{"formula": "orthorhombic VCoB3 (vanadium cobalt boride)", "sg": "Cmcm", "xc": "DFT (r2SCAN)", "volume [Å³/atom]": 7.7, "experiment": "volume = 7.95 Å³/atom (diffraction)"}
{"formula": "trigonal NaVMoO6 (sodium vanadium molybdenum oxide)", "sg": "P3", "case": "ISPIN = 1", "xc": "DFT (r2SCAN)", "volume [Å³/atom]": 12.8}
{"formula": "tetragonal HfSb2 (hafnium antimonide)", "sg": "P4/nmm", "xc": "DFT (r2SCAN)", "spin polarisation of the current, negative for the minority spin [%]": 0.0}
{"formula": "trigonal LuYCBr2", "sg": "P3m1", "case": "temperature: 300, bands: hse06, carriers: electrons, doping: 19", "xc": "strained cells' stresses (r²SCAN+rVV10)", "longitudinal modulus, as AMSET was given it [GPa]": 76}
{"formula": "Rh2ZnIn", "sg": "Fm-3m", "xc": "DFT (r2SCAN)", "phonon-limited resistivity at 300 K along the best direction in r2SCAN [μΩ cm]": 3.60, "ratio of the highest to the lowest resistivity by direction in r2SCAN": 1, "phonon-limited resistivity at 77 K by Ziman's formula in r2SCAN [μΩ cm]": 0.61, "rise of the phonon-limited resistivity with temperature at 300 K in r2SCAN [% per K]": 0.356, "Drude lifetime of the electrons at 300 K [fs]": 42.6, "plasma energy in r2SCAN [eV]": 5.65}
{"formula": "tetragonal LuZrTcZn intermetallic", "sg": "P4mm", "xc": "r²SCAN+rVV10", "net moment [μB/atom]": 0.00}
{"formula": "Heusler Cu2TiIn", "xc": "DFT (r2SCAN)", "resistivity at 300 K of a square wire 8 nm wide in r2SCAN [μΩ cm]": 29.2}
{"formula": "orthorhombic Na2Li2Cu2Se3 (sodium lithium copper selenide)", "sg": "Immm", "xc": "hybrid DFT (HSE06)", "energy of formation [eV/atom]": -0.96}
{"formula": "KAlMo2O8", "sg": "R-3", "xc": "hybrid DFT (HSE06)", "theoretical least direct gap [eV]": 5.53}
{"formula": "tetragonal BaMg2Ir2 intermetallic", "sg": "P4/mmm", "xc": "DFT (PBEsol)", "volume [Å³/atom]": 21.7}
{"formula": "monoclinic Ag2InRhF8 (silver indium rhodium fluoride)", "sg": "Cm", "xc": "r²SCAN+rVV10", "energy of formation [eV/atom]": -1.90}
{"formula": "rutile GeO2", "sg": "P4_2/mnm", "xc": "DFT (r2SCAN)", "energy of formation [eV/atom]": -1.82, "experiment": "formation enthalpy = -580.2 kJ/mol (crII, 298.15 K)"}
{"formula": "trigonal Mg3Ga4Se4S5", "sg": "P-3m1", "xc": "r²SCAN+rVV10", "energy of formation [eV/atom]": -1.12}
{"formula": "MgGe2As2S2", "sg": "R-3m", "xc": "a calculation of masses (PBEsol's bands fitted to HSE06's, without spin-orbit coupling)", "assured density-of-states mass of the electrons in HSE06 [mₑ]": 1.26, "limited density-of-states mass of the electrons in HSE06 [mₑ]": 1.26}
{"formula": "SbS2", "sg": "C2/m", "xc": "DFT (r2SCAN)", "theoretical band gap [eV]": 1.44}
{"formula": "monoclinic KFeS2 (potassium iron sulfide)", "sg": "C2/c", "xc": "DFT (r2SCAN)", "mean electron mass [m_e]": 5.11}
{"formula": "tetragonal Ag4SiO4", "sg": "I-4m2", "case": "temperature: 300", "xc": "Boltzmann equation in PET-MAD, on a structure that the potential relaxed and DFT didn't", "mean lattice thermal conductivity at 300 K by the Boltzmann equation in a learned potential [W/(m K)]": 1.57, "lattice thermal conductivity in its best direction at 300 K by the Boltzmann equation in a learned potential [W/(m K)]": 1.96, "lattice thermal conductivity in its worst direction at 300 K by the Boltzmann equation in a learned potential [W/(m K)]": 0.80, "ratio of the best direction's lattice thermal conductivity to the worst's at 300 K by the Boltzmann equation in a learned potential": 2.46, "mean lattice thermal conductivity with one isotope of each element at 300 K by the Boltzmann equation in a learned potential [W/(m K)]": 1.58, "mean width of the phonons, as a share of their frequency, at 300 K by the Boltzmann equation in a learned potential [%]": 5.4}
{"formula": "In2AlAsTe3", "sg": "Pm", "xc": "hybrid DFT (HSE06)", "theoretical band gap [eV]": 0.84}
{"formula": "rhombohedral CaAlSnN3 (calcium aluminum tin nitride)", "sg": "R3m", "xc": "DFT (r2SCAN)", "energy of formation [eV/atom]": -0.85}
{"formula": "Ga4GeSiTe2", "sg": "P-42c", "xc": "DFT (r2SCAN)", "least direct gap in r2SCAN, from whose bands the model starts [eV]": 0.90}
{"formula": "hexagonal Zr2InN (zirconium indium nitride)", "sg": "P6_3/mmc", "xc": "r²SCAN+rVV10", "volume [Å³/atom]": 17.3}
{"formula": "triclinic Te7O12F4", "sg": "P1", "xc": "r²SCAN+rVV10", "volume [Å³/atom]": 15.7}
{"formula": "tetragonal Ca2IClF2", "sg": "P4mm", "xc": "vdW-DF3-opt2", "energy of formation [eV/atom]": -3.15}
{"formula": "rhombohedral BaSiF6", "sg": "R-3m", "xc": "r²SCAN, of the electrons alone, at long wavelengths", "birefringence": 0.024, "refractive index": 1.477}